Computed values

Ti3VNi2Al6 (P2/m, monoclinic) / PET-OMat-S (machine-learned potential) / bulk modulus B0 128 GPa
ordered Al0.75Ga0.25As (P-43m, cubic), biaxially strained by +3% in the (111) plane / DFT (r2SCAN) / me* 0.15 mₑ
ScAlN2O8 (C2) / SevenNet-l3i5 (machine-learned potential) (remark: without LO-TO splitting) / highest optical phonon frequency at Γ 1050 cm-1
ordered In0.125Ga0.625Al0.25P (Cm, monoclinic) / DFT-PBE / volume 21.5 Å³/atom
Co2GeSi (P21), +1.5% uniaxial strain along [100] / PBE0 (remark: doubtful: the step to a band edge, which was taken from another method's bands, may not hold here) / theoretical band gap Eg 0.69 eV
ordered MoSe1.5Te0.5 (P3m1, trigonal) / HSE06@PBE / theoretical band gap Eg 1.00 eV; vs expt.: MoSe1.5Te0.5 (alloy, P63/mmc): optical gap = 1.42 eV (1 layer, photoluminescence peak)
MnFePtNi (Pmmm, orthorhombic), -3% strain applied along the [100] axis / DFT-PBE / magnetic moment 1.83 Bohr magnetons per atom
SbNbO4 (Cmmm, orthorhombic), at a pressure of 4 GPa / PET-OMat-S (machine-learned potential) (remark: without LO-TO splitting) / highest optical phonon frequency at Γ 627 cm-1
YScAlN3 (P3m1) / DFT (r2SCAN) / harmonic mean of the directional hole effective masses 0.437 mₑ
C2Si (P3m1, trigonal) / GW (G0W0 from LDA) / theoretical band gap Eg 2.21 eV
rock-salt ErSb (Fm-3m), +2% biaxial strain in the (111) plane / DFT (LDA) / electronic density of states near the Fermi level (within about 0.2 eV) 8.427 states/eV per atom / mean Fermi speed 0.428 10⁵ m/s / degree of spin polarisation around EF -94.41 % / highest spin magnetic moment among all atomic sites 2.510 μB; vs expt.: unstrained ErSb (Fm-3m): ordered moment = 7 μB (for Er)
YCrO3 (Pnma), +1% biaxial strain in the (100) plane / DFT (r2SCAN) (remark: not the ground state) / magnetic moment 0.60 Bohr magnetons per atom
La2SSe2 (P-6m2, hexagonal) / DFT-PBE / me* 0.92 mₑ
FeCo2Ni (P4/mmm) / DFT-PBE / electronic density of states near the Fermi level (within about 0.2 eV) 0.902 states/eV per atom / mean Fermi speed 3.223 10⁵ m/s / degree of spin polarisation around EF -68.52 % / highest spin magnetic moment among all atomic sites 2.707 μB
Ti8Al4CN3 (P-3m1, trigonal), biaxially strained by -2% in the (0001) plane / DFT (r2SCAN) / volume 12.9 Å³/atom
GaAlS3 (Pmn21, orthorhombic) / PBE+D3(BJ) / harmonic mean of the directional hole effective masses 1.184 mₑ